Simulation summary

- CuGaCrSe4 in P4122: DFT (r2SCAN) volume 20.6 Å^3/atom
- Ni2Zn in C2/m: DFT (r2SCAN) volume 11.2 Å^3/atom
- WPt12Zn3 in P4/mmm: DFT (r2SCAN) volume 14.9 Å^3/atom
- LiSrCeCl6 in P-31c: r2SCAN+U volume 28.6 Å^3/atom
- Rb3KRu2O8 in P-3m1: DFT (r2SCAN) volume 19.5 Å^3/atom
- YNi4Pt in Cmmm: DFT (r2SCAN) volume 14.2 Å^3/atom
- TlLu2CuS4 in Cmcm: DFT (r2SCAN) volume 21.9 Å^3/atom
- C6H10N3O6PZn in P-1: r2SCAN+rVV10 volume 9.3 Å^3/atom [experimental value: volume 9.52 Å³/atom (100 K, diffraction)]
- La2MnFeSi4 in Amm2: DFT (r2SCAN) volume 19.1 Å^3/atom
- Y2Cu5Zn12 in R-3m: DFT (r2SCAN) volume 14.8 Å^3/atom
- Ba4Sb2SiSe11 in Cmc2_1: r2SCAN+rVV10 volume 29.4 Å^3/atom
- ZrTi2Ru in Immm: DFT (r2SCAN) volume 17.2 Å^3/atom